- ScGe3O6H3 in R3m, #160: r²SCAN crystallographic density D_x 3.276 g/cm³, avg. NN distance r_NN 1.405 Å, unit-cell parameter a 11.32 Å, c lattice constant 4.961 Å, avg. 1NN shell distance (Ge site) 1.737 Å
- Ti4NiRh in P4/mmm, #123, (001) plane strained biaxially by -3%, remaining dimensions unchanged: r2SCAN-L (remark: doubtful: the average over energy may be far from the value at the Fermi level itself, and can even change the other way) density of states within about 0.2 eV of the Fermi energy 0.640 states/eV per atom
- CoNiAuAgSn4 in Cm, #8: GGA-PBEsol density of states within about 0.2 eV of the Fermi energy 0.549 states/eV per atom
- cubic perovskite LaAlO3: r2SCANh calculated energy gap 4.8 eV; vs experiment: LaAlO3 (perovskite, R-3c): band gap = 5.6 eV
- Cd2SSe, sheet: LDA (remark: doubtful: the gap is so narrow that the bands may be crossed or inverted) calculated lowest direct bandgap 1.656 eV
- PdS in P6_3/mmc, #194, -2% (0001) biaxial strain: GGA-PBEsol cell volume per atom 15 Å³/atom; vs experiment: unstrained PdS (P42/m): volume = 17.08 Å³/atom (diffraction)
- SnZn3Se4 in I4/mmm, #139: GGA-PBEsol E_form -0.4 eV/atom
- W2NbS6 in P-6m2, #187: r2SCAN+D3(BJ) crystallographic density D_x 6.353 g/cm³, avg. NN distance r_NN 2.425 Å, unit-cell parameter a 3.220 Å, c lattice constant 19.01 Å, average Nb-site bond length (6 nearest neighbors) 2.446 Å
- Sn3GeTe4 in Pmmm, #47: rev-vdW-DF2 (remark: doubtful: it includes the strain energy of another functional's geometry) ΔE relative to the P2/c configuration 1.743 meV per atom
- MgZn3Te4 in P-43m, #215: GGA-PBEsol cell volume per atom 29 Å³/atom
- MgZnO2 in Cm, #8: r²SCAN cell volume per atom 12 Å³/atom
- Y3InS6 in Cmc21, -0.75% uniaxial strain along [100]: HSE calculated lowest direct bandgap 3.170 eV, total energy per atom referenced to zero strain 0.536 meV per atom, tension-positive uniaxial stress -0.899 GPa
- Cs2NaSmCl6 in Fm-3m, at 8 GPa: PBEsol+SOC largest on-site spin moment 4.944 Bohr magnetons, largest magnitude of the atomic orbital moment μ_L 2.395 Bohr magnetons
- MgAl2GeO6 in P-3m1, #164: RPA@r2SCAN E_form -2.7 eV/atom
- 3R-AgAlO2: HLE16 calculated energy gap 2.3 eV; vs experiment: band gap = 3.2 eV (3-layer polytype, powder, diffuse reflectance)
- Sr4GeSeCl2 in P2/m: PET-OMAD-S (machine-learned potential) frequency of the lowest Γ-point optical mode (negative values denote imaginary frequencies) 50.28 cm-1